Computed values

Li₂FeV(P₂O₇)₂ [P1] by r2SCAN+U → volume 12 Å³ per atom
Hf2GaAl [P21/m] by r²SCAN → interband ε2 (3 eV) 12, interband ε2 (5 eV) 13
Ca₄CrN₄ [P1̄] by r²SCAN → elastic constant (C45) -15.0 GPa, elastic constant (C46) 3.0 GPa, elastic constant (C56) 1.7 GPa
Na₂LiRhH₆ [P3̄m1] by r²SCAN → bulk modulus 21 GPa
Li₄Al₃Si₃O₁₂Cl [P4̄3n] by r²SCAN → shear modulus 36.5 GPa, Young's modulus 90.6 GPa, Poisson ratio 0.24, density 2.33 g/cm³, hydrostatic bulk modulus 58.5 GPa, universal anisotropy index 0.42
CH₄FMgNa₃O₇P₂ [P2₁/m] by r2SCAN+rVV10 → distance to the next valence band 0.02 eV
AgIn₁₂Bi₃ [P4/mmm] by r²SCAN → states at the Fermi level 0.42 per eV per atom
MgTi₂O₂(PO₄)₂ [Fdd2] by HSE → calculated band gap 4.7 eV [observed: MgTi2O2(PO4)2 (P21/c): band gap = 3.37 eV (powder, diffuse reflectance)]
LaZrIn₆ [P4/mmm] by r²SCAN → electrons per atom (filled shells, La 5d) 2.5, band centre from the Fermi level (filled shells, La 5d) -2.35 eV, electrons per atom (filled shells, La 4f) 0.2, band centre from the Fermi level (filled shells, La 4f) -1.11 eV, electrons per atom (filled shells, Zr 4d) 3.2, band centre from the Fermi level (filled shells, Zr 4d) -1.99 eV
Y₈CuSe₇ [Fm3̄m] by r²SCAN → mean Bader charge (Y) 1.70 e, mean Bader charge (Cu) -2.35 e, mean Bader charge (Se) -1.60 e
Fr₆Be₈O₁₁ [P1̄] by r²SCAN → electrons per atom (filled shells, O 2p) 5.1, band centre from the valence band top (filled shells, O 2p) -2.00 eV
Mn5Si3-type Zr5Si3 [P63/mcm] by r²SCAN → states at the Fermi level 0.37 per eV per atom
KLaTiO4 [P4/nmm] by r2SCAN shifted to the HSE06 gap → onset of direct absorption at 1 per μm 4.33 eV, calculated onset above band gap 0.20 eV, onset of direct absorption at 10 per μm 5.37 eV, direct absorption at 589 nm 0.00 per μm, efficiency of an ideal solar cell 0.5 μm thick by direct absorption 0.0 %
Ca₄O₃F₂ [C2/m] by r²SCAN → shear modulus 44.9 GPa, Young's modulus 114 GPa, Poisson ratio 0.27, density 2.98 g/cm³, hydrostatic bulk modulus 83.9 GPa, universal anisotropy index 0.52
Sc₄MnZn₃ [P4/mmm] by r²SCAN → mean interband ε2 from 800 to 2500 nm 21
Li3SmHo2S6 [C2/m] by HSE (remark: 4f levels left out) → calculated band gap 2.8 eV